Simulation summary

Task: estimate the HSE06 result for Sn2Pb4S3Se3 in Cm.
Answer: heat of formation -0.5 eV/atom

Q: What does r2SCAN give for Al2YLaO6 in Imm2?
A: The lattice parameter a is 5.297 angstrom, the b-axis lattice constant is 7.481 angstrom, the lattice parameter c is 5.318 angstrom, the calculated density is 5.954 g/cc and the mean nearest-neighbour (NN) spacing is 1.983 angstrom.

Task: estimate the r2SCANh result for diantimony tritelluride in R-3c (+2% uniaxial strain along [1-100]).
Answer: atomic volume 37 Å³/atom
In the lab, unstrained Sb2Te3 (R-3m) shows a volume of 31.24 Å³/atom (diffraction).

Q: What does r2SCAN give for Zn2MoTi3 in Cmmm?
A: The Debye temperature derived from elastic moduli is 365.0 K.

Task: estimate the HSE06 result for ZnSr4 in I4/mmm.
Answer: C33 26.86 GPa, C44 9.44 GPa, Poisson's ratio from the Hill-averaged bulk and shear moduli 0.223, longitudinal wave speed cL in a polycrystal 3.049 km/s, vt (polycrystal) 1.821 km/s and Debye temperature derived from elastic moduli 167.5 K

Q: What does MACE-MPA-0 (machine-learned potential) give for Hf3Pb2CaO9 in Cmmm (remark: without LO-TO splitting)?
A: The ω_max(Γ) is 784 cm-1.

Task: estimate the r2SCAN+D3(BJ) result for bismuth orthogermanate in I4/mmm.
Answer: lattice parameter a 3.698 angstrom, lattice parameter c 32.88 angstrom, calculated density 9.200 g/cc, mean nearest-neighbour (NN) spacing 1.996 angstrom, shortest center-to-vertex distance in the O coordination polyhedron 1.743 angstrom and first-shell O bond distance (max.) 2.267 angstrom
Experiment gives Bi4Ge3O12 (I-43d) a density of 7.13 g/cm³ (undoped).

Q: What does rSCAN give for BiBa2Sb3Se8 in Cm?
A: The computed Eg^dir is 0.718 eV.